Computed values

formula  symmetry  case  theory  remark  result  experiment
rhombohedral F1 Ga1 S1  R3m  two-dimensional crystal, 3-layer  PET-MAD-S 1.6+D3(BJ) (machine-learned potential)  -  cleavage energy 0.82 J/m²  -
La2SnPbO2  P4mm  -  DFT-PBEsol  doubtful  density of states within about 0.4 eV of the Fermi level 0.268 states/eV per atom  -
monoclinic Hf2 Sc1 Zn9  C2/m  (100)-oriented surface, 12.5 Å thick film  DFT-r2SCAN  -  work function 4.09 eV  -
orthorhombic Ba1 Hf2 O6 Pb1  Amm2  substitutional indium on the hafnium site, 1 out of 6  rVV10  doubtful: it includes the strain energy of another functional's geometry  substitution energy 8.13 eV  -
tetragonal Ga8 Mg2 Pd1  P4/mmm  neutral vacancy on the magnesium sublattice, vs. pure elements, 33 atoms/cell  MACE-MPA-0 (machine-learned potential)  -  formation energy 0.40 eV  -
Hf3Ru4Fe  P4/mmm  neutral Hf-on-Fe antisite, 32-atom cell  DFT-PBEsol  doubtful: the result may have an error that comes from the set-up or the analysis  mean outward shift of the defect site's first shell of neighbours 0.044 Å  -
chalcopyrite CdSnP2  -  substitutional molybdenum on the tin site, 1 out of 8  DFT-HSE06  -  calculated widest gap near the Fermi level 1.050 eV; calculated gap between filled and empty levels 1.050 eV; net spin moment of the cell 2 μB; largest spin moment on one atom 1.323 μB  undoped CdSnP2 (I-42d): band gap = 1.23 eV (77 K, direct, A transition, photoluminescence)
monoclinic Bi1 Cu1 Se3 Sn1  P21/m  -  DFT-PBEsol  -  formation energy -0.30 eV per atom  -
chalcopyrite ZnSiAs2  I-42d  -  DFT-PBEsol  -  calculated widest gap near the Fermi level 1.031 eV; calculated gap between filled and empty levels 1.031 eV  band gap = 1.7 eV (chalcopyrite, 298 K)
tetragonal Mn2 Pd7 Sn3  I4/mmm  neutral vacancy on the palladium sublattice (next to 8 Pd and 6 Sn), vs. pure elements, 24 atoms/cell  DFT-HSE06  doubtful: it includes the strain energy of another functional's geometry  formation energy 1.30 eV  -
zircon-type YCrO4  -  -  DFT-HSE06  -  largest spin moment on one atom 0.992 μB  -
monoclinic Ge1 Ni4 Si5 Sn2 Sr4  Cm  -  DFT-r2SCAN  -  density 5.401 g/cm³; mean distance to the nearest neighbour 2.579 Å; lattice constant a 8.815 Å; lattice constant b 8.364 Å; lattice constant c 8.913 Å; β of the conventional cell 104.3 °  -
cubic Ba1 Ge1 Pd1  P213  -  DFT-PBEsol  -  lowest optical phonon at the zone centre (negative if imaginary) 51.95 cm⁻¹  -
Cd3Zn2S3Te2  Cm  -  DFT-r2SCAN  -  lattice constant a 13.98 Å; lattice constant b 4.207 Å; lattice constant c 10.30 Å  -
tetragonal Ti1 V2  I4/mmm  (110)-oriented surface, 6.4 Å thick film  DFT-HSE06  -  work function 4.78 eV  -
LuBiO4  C2/c  (010) surface, 10.9 Å film  HSEsol+SOC  doubtful: it includes the strain energy of another functional's geometry  surface energy 1.37 J/m²  -
C15 HfFe2  Fd-3m  -  DFT-r2SCAN  -  density of states within about 0.4 eV of the Fermi level 0.462 states/eV per atom; spin polarisation near the Fermi level -0.58 %; largest spin moment on one atom 2.456 μB  -
MgTaRu2  Fm-3m  -  AM05  -  density of states within about 0.4 eV of the Fermi level 0.741 states/eV per atom  -
hexagonal Ag2 La1 Sn1  P63/mmc  (10-10)-oriented surface, 12.4 Å thick film  DFT-r2SCAN  -  mean distance to the nearest neighbour 2.926 Å; distance between the film's outermost nuclei 10.78 Å; shortest distance between two atoms 2.843 Å  -
hexagonal Na2 Nb1 S4 V1  P-6m2  neutral vacancy on the sulfur sublattice (6-fold site), vs. pure elements, 32 atoms/cell  AM05  doubtful: it includes the strain energy of another functional's geometry  formation energy 4.08 eV  -
orthorhombic Au5 Cu1  Cmmm  (010)-oriented surface, 12.2 Å thick film  DFT-PBEsol  -  surface energy 1.11 J/m²  -
B11 TiAu  P4/nmm  substitutional sodium on the titanium site, with 12.5% sodium  DFT-HSE06  -  density of states within about 0.4 eV of the Fermi level 0.568 states/eV per atom  -
cubic Au1 In1 Sc1 Zn1  F-43m  (110)-oriented surface, 11.7 Å thick film  r2SCAN+SOC  -  work function 4.29 eV  -
tetragonal As4 Mg2 Si1 Sn1  I-4  (100)-oriented surface, 15.0 Å thick film  MS2  -  electron affinity 3.66 eV  -
TiWCo4  P-6m2  V substituting for Ti, 1 in 6  DFT-r2SCAN  -  density of states within about 0.4 eV of the Fermi level 1.110 states/eV per atom; spin polarisation near the Fermi level -28.21 %; net spin moment of the cell 42.04 μB; largest spin moment on one atom 1.774 μB  -
trigonal Cu7 Pd1 Pt4  P-3m1  -  HSE12s  -  density of states within about 0.4 eV of the Fermi level 0.281 states/eV per atom; shear modulus (Hill average) 65.91 GPa; Young's modulus (Hill average) 175.3 GPa; elastic constant C11 305.5 GPa; elastic constant C12 111.5 GPa; elastic constant C13 113.1 GPa  -
Heusler MgNi2Sb  -  (110)-oriented surface, 6.5 Å thick film  DFT-HSE06  -  work function 4.26 eV  -
tetragonal Fe2 Mo1 Ti3  P4/mmm  -  DFT-r2SCAN  -  lattice constant a 2.991 Å; lattice constant c 9.224 Å; density 7.069 g/cm³; mean distance to the nearest neighbour 2.593 Å; mean distance from Mo to its 14 nearest neighbours 2.850 Å  -
monoclinic O7 Si2 Ti1 Y1  C2  -  optB86b-vdW+U  -  largest spin moment on one atom 0.924 μB  -
monoclinic Ir1 O4 Sc1  P21/c  (001)-oriented surface, 10.5 Å thick film  DFT-HSE06  doubtful: it includes the strain energy of another functional's geometry  surface energy 1.21 J/m²  -
orthorhombic B4 Co1 Fe7  Amm2  substitutional copper on the iron site (site 2 of 5), 1 out of 21  DFT-HSE06  -  substitution energy 0.95 eV  -
ZrTe2  C2/m  -  DFT-HSE06  -  formation energy -0.99 eV per atom  ZrTe2 (P-3m1): formation enthalpy = -294.1 kJ/mol (powder, 298.15 K, fluorine combustion calorimetry)